A15 AuV3, uniaxial strain ε = -2% along [110]; PBEsol; volume: 13.8 Å³/atom [experiment: unstrained AuV3 (Pm-3m): volume 15.57 Å³/atom (diffraction)]
corundum-type Nb2Mg4O9; HSE06; volume: 10.7 Å³/atom [experiment: volume 10.79 Å³/atom (diffraction)]
half-Heusler BiPdEr; r2SCAN; volume: 24.7 Å³/atom
bismuth indate (Pna2_1), uniaxial strain ε = -0.8% along [010]; r2SCAN; volume: 14.1 Å³/atom [experiment: unstrained BiInO3 (Pna21): volume 13.99 Å³/atom (diffraction)]
NiNb3O8 (Cm); r2SCAN; volume: 13.1 Å³/atom
Bi2O2S (Pnnm), +1.5% biaxial strain in the (100) plane; PET-OMat-S (machine-learned potential); volume: 18.7 Å³/atom
elemental fluorine (I-43m); HSE06+D3; volume: 22.9 Å³/atom
MoWNb2Se8 (Pmm2), uniaxial strain ε = +1.5% along [100]; r2SCAN+D3(BJ); volume: 21.5 Å³/atom
Ba3In2O6 (I4/mmm); PBEsol; volume: 17.1 Å³/atom [experiment: volume 17.33 Å³/atom (diffraction)]
Al2Cu3PdZr2 (P3m1); r2SCAN; volume: 15.8 Å³/atom
MnP-type PdSi (Pnma); HISS; volume: 14.5 Å³/atom [experiment: volume 14.51 Å³/atom (diffraction)]
Sn3Pb3Cd2S8 (Pmm2); SevenNet-l3i5 (machine-learned potential); volume: 24.8 Å³/atom
Sn2Mo3V3 (R-3); r2SCAN; volume: 15.7 Å³/atom
Co5Pd2Ni5 (C2/m); PBEsol; volume: 11.1 Å³/atom
argyrodite Li6PO5Cl; SevenNet-0 (machine-learned potential); volume: 11.1 Å³/atom
Zn2AuPtLa (P4/nmm); PET-MAD-S 1.6 (machine-learned potential) (remark: doubtful: it relaxed to a cell whose proportions differ from the given one's by over 8%); volume: 19.8 Å³/atom